formula  symmetry  system  theory  result  lab value
K₂NaCl₃  I4/mmm  -  SCAN  calculated smallest direct gap 5.614 eV  -
Zn5S2Se3  Imm2  -2.4% uniaxial strain along [010]  r²SCAN50  calculated smallest direct gap 5.292 eV  ZnS0.4Se0.6 (alloy, F-43m): band gap = 2.83 eV (film, optical transmittance)
Ga₆InP₇  R3m  (0001) in-plane biaxial strain of -2%  r²SCAN+rVV10  calculated smallest direct gap 1.732 eV  -
RuPSe  P21/c  +0.75% biaxial strain in the (001) plane  GLLB-SC  calculated smallest direct gap 1.025 eV  -
As₂Se₃ (arsenic(III) selenide)  P3̄m1  -  HSE12s  calculated smallest direct gap 0.896 eV  As2Se3 (phase not stated): smallest direct gap = 2.2 eV (single crystal, optical absorption and photoconduction)
ZnSrC₂O₆  R3̄  (101̄0) in-plane biaxial strain of -0.75%  hybrid DFT (HSE06)  calculated smallest direct gap 6.785 eV; energy relative to the unstrained cell 0.532 meV/atom; mean in-plane stress, positive in tension -0.977 GPa  -
TiLa₂SrO₆  R3̄  -  hybrid DFT (HSE06)  calculated smallest direct gap 4.956 eV  -
LuZrTaO6  P42nm  -  hybrid DFT (HSE06)  calculated smallest direct gap 5.051 eV  -